Computed values

1. SnSSe (space group Cc): HSE06 hybrid DFT computed band gap 2.53 eV [observed: SnSSe (alloy, P-3m1): band gap = 1.59 eV (nanostructure, diffuse reflectance)]
2. Ti₂CuGe (space group P4/mmm): HSEsol computed band gap 0.00 eV
3. Ba₃SrC₈ (space group C2): DD-RSH-CAM+SOC computed band gap 4.83 eV
4. Sr₆Al₄AsP₇ (space group P1): DFT (PBEsol) computed band gap 1.22 eV
5. NaRhTe2 (space group R-3m): r2SCAN meta-GGA computed band gap 0.48 eV
6. Mg₃Pt₆Co₂Ni (space group C2/m): PBEsol+DMFT computed band gap 0.00 eV
7. Fe₃Ni₃SbAs₂ (space group P6̄2m): rev-vdW-DF2 (remark: not the ground state) computed band gap 0.00 eV
8. Ra₄AsP₃H₄ (space group R3m): HSE06 hybrid DFT computed band gap 1.66 eV
9. Sr2CuO3 (space group Immm), +2% uniaxial strain along [001], other dimensions held: HISS computed band gap 0.00 eV [observed: unstrained Sr2CuO3 (single-chain cuprate, Immm): band gap = 1.5 eV]
10. Sc2SiGeSe6 (space group R3): r2SCAN meta-GGA computed band gap 1.43 eV
11. Cu₂GaBO₄ (space group I4̄): TASK computed band gap 0.35 eV
12. La2SbSe (space group C2/m): HSE03 computed band gap 0.00 eV
13. lithium orthovanadate (space group I4̄2m): optB86b-vdW computed band gap 3.95 eV [observed: Li3VO4 (Pmn21): optical gap = 3.87 eV (single crystal, UV-visible transmission edge)]
14. ScAlN₂ (space group P4/mmm): HSE06 hybrid DFT computed band gap 1.81 eV
15. Ca₁₀CuAg (space group I4/mmm), +2.4% biaxial strain in the (110) plane: HSE06 hybrid DFT computed band gap 0.00 eV
16. Mg₂Zn₂SSe₃ (space group P3m1), -1% uniaxial strain along [11-20]: r2SCAN meta-GGA computed band gap 2.14 eV
17. AuCuIn₄ (space group P4/mmm), +1% biaxial strain in the (110) plane: HSE06 hybrid DFT computed band gap 0.00 eV
18. GaAl₃As₄ (space group P3̄m1): r2SCAN meta-GGA computed band gap 0.00 eV [observed: Ga0.25Al0.75As (alloy, F-43m): band gap = 2.0 eV (300 K, indirect, Schottky barrier photoresponse)]
19. K₂YSbTe₄ (space group P2/m): GW (G0W0@r2SCAN) computed band gap 1.93 eV
20. SrPtZn₂Si (space group I4mm): HISS computed band gap 0.00 eV
21. GaAl₃P₃Sb (space group Pmm2): DD-RSH-CAM computed band gap 1.40 eV
22. Ti₃S (space group R3̄c): WC computed band gap 0.00 eV [observed: Ti3S (phase not stated): band gap = 0 eV (metallic, no gap)]
23. Ti₂Se (space group P6₃/mmc), on the lattice of Hf2Se: LAK computed band gap 0.00 eV
24. Zr₂ReRh (space group P4/mmm), on the lattice of Zr2FeRh: r2SCAN meta-GGA computed band gap 0.00 eV